{"formula": "LaSc2AlN4", "sg": "No. 10", "xc": "r²SCAN0", "computed bandgap [eV]": 2.28}
{"formula": "PdH", "sg": "Fm-3m", "case": "+1.6% biaxial strain in the (001) plane", "xc": "WC", "computed bandgap [eV]": 0.00, "measured": "unstrained PdH (Fm-3m): band gap = 0 eV (a metal, no gap)"}
{"formula": "ordered HfS0.25Se1.75", "sg": "No. 156", "case": "(0001) in-plane biaxial strain of +1%", "xc": "HSE06@PBE", "computed bandgap [eV]": 1.34}
{"formula": "ordered Mg0.5Zn0.5O", "sg": "No. 156", "case": "33% unlike-species pairs, P3m1 ordering", "xc": "HSE06@PBE", "computed bandgap [eV]": 3.30, "measured": "Mg0.5Zn0.5O (alloy): band gap = 4.5 eV (film, metastable solid solution)"}
{"formula": "ordered HgS0.5Se0.5", "sg": "No. 156", "case": "(0001) in-plane biaxial strain of -1.5%", "xc": "PBE0", "computed bandgap [eV]": 0.00}
{"formula": "ordered Ba0.5Ca0.5TiO3", "sg": "No. 99", "xc": "DFT-PBEsol", "computed bandgap [eV]": 1.74}
{"formula": "4H-SiC", "sg": "P63mc", "case": "at 6 GPa", "xc": "GW (G₀W₀@PBE)", "computed bandgap [eV]": 3.14, "measured": "SiC (4H, P63mc) at ambient pressure: band gap = 3.23 eV (indirect)"}
{"formula": "ZrNiCu", "sg": "No. 189", "xc": "WC", "computed bandgap [eV]": 0.00}
{"formula": "CdZnAs4", "sg": "F222", "xc": "DFT-PBEsol", "remark": "doubtful: the gap is so narrow that the bands may be crossed or inverted", "computed bandgap [eV]": 0.13}
{"formula": "gamma-lithium orthoarsenate", "case": "(001)-plane biaxial strain: +1.5%, cell clamped out of plane", "xc": "PBE0@PBE", "computed bandgap [eV]": 6.71}
{"formula": "Mg3CTe", "sg": "No. 221", "case": "(001) in-plane biaxial strain of -0.8%", "xc": "PBE0@PBE", "computed bandgap [eV]": 1.99}
{"formula": "Ga4SeS3", "sg": "Pm", "xc": "HSE06@PBE", "computed bandgap [eV]": 2.58}